Calculated properties

With DFT (r2SCAN), we obtain for Sn₂CdZnSb₄ (space group No. 82) (remark: without LO-TO splitting) a highest-frequency Γ mode without LO–TO splitting of 187 cm-1. With DFT-PBEsol, we obtain for Zn₃CdSe₂STe (space group No. 8) (remark: without LO-TO splitting) a highest-frequency Γ mode without LO–TO splitting of 271 cm-1. With DFT (r2SCAN), we obtain for Ba2MnZn2P2O2 (space group I4/mmm) (on the lattice of Ba2MnZn2As2O2) (remark: without LO-TO splitting) a highest-frequency Γ mode without LO–TO splitting of 391 cm-1. With DFT-PBEsol, we obtain for Al₄In₂P₅As (space group No. 156) (remark: without LO-TO splitting) a highest-frequency Γ mode without LO–TO splitting of 456 cm-1. With DFT (LDA), we obtain for Cs2ZnF5 (space group P4/mmm) (-2% biaxial strain in the (001) plane) (remark: without LO-TO splitting) a highest-frequency Γ mode without LO–TO splitting of 470 cm-1. With DFT (r2SCAN), we obtain for PbSn₂Si (space group No. 156) (P = 1.5 GPa) (remark: without LO-TO splitting) a highest-frequency Γ mode without LO–TO splitting of 417 cm-1. With DFT-PBEsol, we obtain for antifluorite potassium oxide (remark: without LO-TO splitting) a highest-frequency Γ mode without LO–TO splitting of 206 cm-1. Calculations on tricalcium silicate (Ca₃SiO₅) (space group No. 215) with rigid-ion Morse (force field) (remark: without LO-TO splitting) yield a highest-frequency Γ mode without LO–TO splitting of 949 cm-1. Calculations on AgCsSe (space group No. 129) with SG4 (remark: without LO-TO splitting) yield a highest-frequency Γ mode without LO–TO splitting of 136 cm-1. Calculations on Ge5SSe3Te (space group R3m) (at 6 GPa) with DFT (LDA) (remark: without LO-TO splitting) yield a highest-frequency Γ mode without LO–TO splitting of 256 cm-1. Calculations on Pt₂PdSb₂ (space group No. 166) (under uniaxial strain of -1% in the [11̄00] direction) with DFT-PBEsol (remark: without LO-TO splitting) yield a highest-frequency Γ mode without LO–TO splitting of 188 cm-1. Calculations on trifluorosilane (SiHF₃) (space group No. 36) (P = 4.5 GPa) with rVV10 (remark: without LO-TO splitting) yield a highest-frequency Γ mode without LO–TO splitting of 2382 cm-1. With DFT (r2SCAN), we obtain for Mg3N2 (space group P63/mmc) (remark: without LO-TO splitting) a highest-frequency Γ mode without LO–TO splitting of 695 cm-1. Calculations on In2S (space group Cmcm) (-4.5% biaxial strain in the (001) plane) with PET-OMat-S (machine-learned potential) (remark: without LO-TO splitting) yield a highest-frequency Γ mode without LO–TO splitting of 192 cm-1. With DFT-PBEsol, we obtain for Zn₅S₄Te (space group No. 160) (remark: without LO-TO splitting) a highest-frequency Γ mode without LO–TO splitting of 337 cm-1. Calculations on Ga₃ZnSr₂ (space group No. 8) with DFT-PBEsol (remark: without LO-TO splitting) yield a highest-frequency Γ mode without LO–TO splitting of 186 cm-1. Calculations on TaSnVS₆ (space group No. 156) with r2SCAN+rVV10 (remark: without LO-TO splitting) yield a highest-frequency Γ mode without LO–TO splitting of 396 cm-1. When unstrained CuC2N3 (Cmcm) is measured, the highest zone-centre phonon is 2294 cm⁻¹ (powder, Raman and infrared spectroscopy). With rVV10, we obtain for CuC2N3 (space group Cmcm) (-2% biaxial strain in the (001) plane) (remark: without LO-TO splitting) a highest-frequency Γ mode without LO–TO splitting of 2328 cm-1. Measurements on CS2 (Cmce) find a highest zone-centre phonon of 1530 cm⁻¹ (ATR infrared). With rVV10, we obtain for carbon disulfide (CS₂) (space group No. 15) (remark: without LO-TO splitting) a highest-frequency Γ mode without LO–TO splitting of 1472 cm-1. Calculations on MgSe₂ (space group No. 166) (+3.6% equibiaxial strain in (0001), other strain components zero) with DFT (r2SCAN) (remark: without LO-TO splitting) yield a highest-frequency Γ mode without LO–TO splitting of 272 cm-1. Calculations on HgPb₃Te₄ (space group No. 65) with PET-MAD-S 1.6 (machine-learned potential) (remark: without LO-TO splitting) yield a highest-frequency Γ mode without LO–TO splitting of 113 cm-1. With DFT (r2SCAN), we obtain for Cd₂MgBeTe₄ (space group No. 111) (+1.6% equibiaxial strain in (001), other strain components zero) (remark: without LO-TO splitting) a highest-frequency Γ mode without LO–TO splitting of 367 cm-1. With DFT-PBEsol, we obtain for lithium triniobate (LiNb₃O₈) (space group No. 8) (P = 4 GPa) (remark: without LO-TO splitting) a highest-frequency Γ mode without LO–TO splitting of 966 cm-1. Calculations on ZrHfC (space group No. 31) with DFT-PBEsol (remark: without LO-TO splitting) yield a highest-frequency Γ mode without LO–TO splitting of 618 cm-1. With optB88-vdW, we obtain for fluorite-type Sn₂Pt ((111) in-plane biaxial strain of +2%) (remark: without LO-TO splitting) a highest-frequency Γ mode without LO–TO splitting of 129 cm-1. Calculations on In2GaAlP4 (space group P3m1) (at 6 GPa) with DFT-PBEsol (remark: without LO-TO splitting) yield a highest-frequency Γ mode without LO–TO splitting of 468 cm-1. With DFT (r2SCAN), we obtain for Ba2Co2RhAuB4 (space group C222) (remark: without LO-TO splitting) a highest-frequency Γ mode without LO–TO splitting of 715 cm-1. Calculations on SnGeSi (space group No. 156) with DFT (r2SCAN) (remark: without LO-TO splitting) yield a highest-frequency Γ mode without LO–TO splitting of 402 cm-1. Calculations on Nb₂Sc₅O₁₂ (space group No. 12) ((100) in-plane biaxial strain of -1%) with DFT-PBEsol (remark: without LO-TO splitting) yield a highest-frequency Γ mode without LO–TO splitting of 789 cm-1. With DFT (r2SCAN), we obtain for InZn₂AgSe₄ (space group No. 121) (remark: without LO-TO splitting) a highest-frequency Γ mode without LO–TO splitting of 221 cm-1. Calculations on In₅Mg₃Ni₄ (space group No. 215) with PET-OMat-S (machine-learned potential) (remark: without LO-TO splitting) yield a highest-frequency Γ mode without LO–TO splitting of 235 cm-1. Calculations on L12 Rh₃Zr with DFT (r2SCAN) (remark: without LO-TO splitting) yield a highest-frequency Γ mode without LO–TO splitting of 211 cm-1.